Computed values

We ran r2SCAN+rVV10 on the random-alloy phase of Ga₀.₇₃₃Au₀.₂₆₇Sb (F-43m) (remark: Its Au was calculated without spin, though such an ion may have a moment. In our three tests the state with spin was the lower, so these values may be a wrong state's) and found that its V/N is 28 A^3/atom.
Experimentally, MgGeO3 (C2/c) has a volume of 10.88 Å³/atom (293 K, diffraction). When clinopyroxene MgGeO3 (C2/c) is calculated with r²SCAN, the V/N is 11 A^3/atom.
When the random-alloy phase of Cu₂Cd₀.₇₅Mg₀.₂₅SiSe₄ (Pmn2₁) is calculated with r²SCAN, the V/N is 22 A^3/atom.
We ran r²SCAN on VMnO₃-II and found that its V/N is 10 A^3/atom.
We ran r²SCAN on the random-alloy phase of V₀.₅Ta₀.₅B₂ (P6/mmm) and found that its V/N is 8 A^3/atom.
When the random-alloy phase of Co₂MnGe₀.₅Ga₀.₅ (Fm-3m) is calculated with r²SCAN, the V/N is 11 A^3/atom.
When orthorhombic AlBa₃Ge₂ (Pnma) is calculated with r²SCAN, the V/N is 35 A^3/atom.
When the random-alloy phase of Zn₀.₇₄₃Pb₀.₂₅₇Se (F-43m) is calculated with r²SCAN (remark: The cell didn't keep the structure that is given, since its atoms moved up to 1.6 Å from their sites and it was strained by 9%, so its values are those of a distorted form), the V/N is 26 A^3/atom.
When BaLaIr (R-3m) is calculated with r2SCAN+rVV10, the V/N is 38 A^3/atom.
When the random-alloy phase of Ti₂.₅V₁.₅O₇ (P1) is calculated with r2SCAN+U, the V/N is 11 A^3/atom.
We ran r²SCAN on a random alloy of Ta0.25Ho0.75B2 (P6/mmm) and found that its V/N is 11 A^3/atom.
Measurements on PbSe (Fm-3m) find a volume of 28.45 Å³/atom (120 K, diffraction). We ran r2SCAN+rVV10 on rock-salt PbSe (Fm-3m) and found that its V/N is 29 A^3/atom.
When a random alloy of Sr3V1.5P0.5O8 (R-3m) is calculated with r²SCAN, the V/N is 14 A^3/atom.
When the random-alloy phase of TeO₁.₂₅S₀.₇₅ (P4₁2₁2) is calculated with r²SCAN (remark: The cell didn't keep the structure that is given, since its atoms moved up to 1.7 Å from their sites and it was strained by 5%, so its values are those of a distorted form), the V/N is 21 A^3/atom.
When the random-alloy phase of Cd₀.₈₇₅Zn₀.₁₂₅GeAs₂ (I-42d) is calculated with r2SCAN+rVV10, the V/N is 25 A^3/atom.
When monoclinic InLiCl₄ (C2/m) is calculated with r2SCAN+rVV10, the V/N is 23 A^3/atom.